Task: estimate the r2SCAN+D3(BJ) result for kesterite CZTSe (space group I-4) (under uniaxial strain of -3% in the [001] direction).
Answer: E_strain 2.822 meV per atom and axial stress under uniaxial loading (tensile positive) -1.278 GPa

Task: estimate the HSE06 result for MnZn2CoSe4 (space group P-42m) (under uniaxial strain of +1.5% in the [001] direction).
Answer: volume per atom 24.5 Å^3/atom

Q: What does LDA give for InGaF6 (space group R-3) (remark: doubtful)?
A: The harmonic average of the effective mass of holes over crystal directions is 3.543 m_e.

Q: What does rVV10 give for Pb2SnBr6 (space group R-3m) (at 3 gigapascals) (remark: without LO-TO splitting)?
A: The highest phonon wavenumber at q = 0 (without LO–TO splitting) is 171 cm⁻¹.

Task: estimate the mBEEF result for Ni2PbO4 (space group Fd-3m).
Answer: magnetic moment 0.57 μ_B/atom

Q: What does HSE06 give for CdMg7S5Se3 (space group P3m1)?
A: The calculated band gap E_g is 3.34 eV.

Task: estimate the r2SCAN result for Pd7In (space group I4/mmm) (remark: without LO-TO splitting).
Answer: highest phonon wavenumber at q = 0 (without LO–TO splitting) 208 cm⁻¹

Task: estimate the MACE-MPA-0+D3(BJ) (machine-learned potential) result for YGaSe3 (space group P3m1).
Answer: formation enthalpy -1.21 eV per atom

Task: estimate the DD-r2SCANH result for ZnSiPSb (space group Cc).
Answer: calculated band gap E_g 1.46 eV

Task: estimate the HISS result for RuPtO4 (space group Cmmm) (+2.4% (001) biaxial strain, out-of-plane dimension fixed) (remark: doubtful: the run may have ended in a false, metastable or unconverged electronic or spin state).
Answer: calculated band gap E_g 0.62 eV

Task: estimate the r2SCAN result for CdZn4SeTe4 (space group R3m).
Answer: formation enthalpy -0.58 eV per atom

Q: What does PBEsol give for Sr2Ir2AlSi (space group P4mm) (-1.5% biaxial strain parallel to (001))?
A: The electronic DOS in a window of about ±0.2 eV centered on the Fermi energy is 0.529 states/eV per atom, the E_strain is 6.287 meV per atom and the average in-plane normal stress (+ tensile, − compressive) is -2.886 GPa.

Task: estimate the r2SCAN+D3(BJ)-ATM result for BaSrOsH6 (space group F-43m).
Answer: average electronic part of the relative permittivity 4.109, mean long-wavelength refractive index 2.027 and optical birefringence (extraordinary minus ordinary) 0.000

Q: What does HISS give for In3AlNSb3 (space group Amm2) (+4.5% shear strain between [010] and [001])?
A: The electronic DOS in a window of about ±0.2 eV centered on the Fermi energy is 0.120 states/eV per atom, the E_strain is 6.273 meV per atom and the σ_shear is 1.571 GPa.

Task: estimate the PBEsol result for Be2SnGeP4 (space group I-4).
Answer: θ_D from the mean sound velocity 486.1 K

Q: What does PBEsol give for Li2TlP (space group Fm-3m)?
A: The aggregate compressional wave velocity V_P is 3.435 km/s, the polycrystalline transverse sound velocity is 1.793 km/s and the θ_D from the mean sound velocity is 231.4 K.

Task: estimate the SOGGA11 result for Y2Se3 (space group Fddd).
Answer: calculated lowest direct bandgap 1.677 eV

Q: What does PBEsol give for NaCaAsO4 (space group I-4)?
A: The volume per atom is 17.7 Å^3/atom.
Experimentally, NaCaAsO4 (Pnma) has a volume of 14.32 Å³/atom (173 K, diffraction).

Q: What does HSE06 give for Ba6NaCd2In3 (space group Immm) (+2% biaxial strain parallel to (010))?
A: The volume per atom is 40.7 Å^3/atom.

Task: estimate the PBEsol result for TaVWRu (space group P4mm).
Answer: lowest zone-centre optic mode frequency (negative when imaginary) 124.5 cm⁻¹

Task: estimate the PBEsol result for ZnGePAs (space group Cc) (remark: doubtful).
Answer: conduction-band effective mass 0.06 m_e

Task: estimate the vdW-DF result for Sr2AgMg (space group Amm2) (remark: without LO-TO splitting).
Answer: highest phonon wavenumber at q = 0 (without LO–TO splitting) 195 cm⁻¹

Task: estimate the PET-MAD-S 1.6 (machine-learned potential) result for Li2La4Pd3Pt3 (space group I4/mmm) (remark: without LO-TO splitting).
Answer: highest phonon wavenumber at q = 0 (without LO–TO splitting) 365 cm⁻¹

Task: estimate the PBEsol result for bismuth niobate (space group I4_1/a).
Answer: static k value 38.8
When BiNbO4 (phase not stated) is measured, the static permittivity is 43 (ceramic, at 4.3 GHz).

Task: estimate the PBEsol result for Ta5NbRh2 (space group P-4m2).
Answer: electronic DOS in a window of about ±0.2 eV centered on the Fermi energy 0.546 states/eV per atom, Voigt–Reuss–Hill shear modulus 111.3 GPa, aggregate Young's modulus Y (VRH) 288.8 GPa, elastic stiffness c11 469.5 GPa, elastic stiffness c12 119.9 GPa and elastic stiffness c13 124.0 GPa

Q: What does EAM (force field) give for Ta2Co3Cu (space group R-3m)?
A: The lowest zone-centre optic mode frequency (negative when imaginary) is 62.48 cm⁻¹.

Q: What does r2SCAN give for Ge2P3N (space group P2_1)?
A: The volume per atom is 16.4 Å^3/atom.

Task: estimate the HSE06 result for LaScInN3 (space group P2/m).
Answer: formation enthalpy -0.88 eV per atom

Task: estimate the LDA result for SrAgO2 (space group C2/m) (+2.4% uniaxial strain along [001]).
Answer: volume per atom 14.8 Å^3/atom

Task: estimate the PBEsol result for Sc4NO3 (space group Pm-3m).
Answer: formation enthalpy -2.87 eV per atom

Q: What does rVV10 give for copper(III) fluoride (space group C2/m) (-2.4% (001) biaxial strain, out-of-plane dimension fixed) (remark: without LO-TO splitting)?
A: The highest phonon wavenumber at q = 0 (without LO–TO splitting) is 486 cm⁻¹.

Task: estimate the HSE06 result for zirconium germanate (space group C2/m) (cell parameters taken from TiGeO4).
Answer: calculated band gap E_g 5.34 eV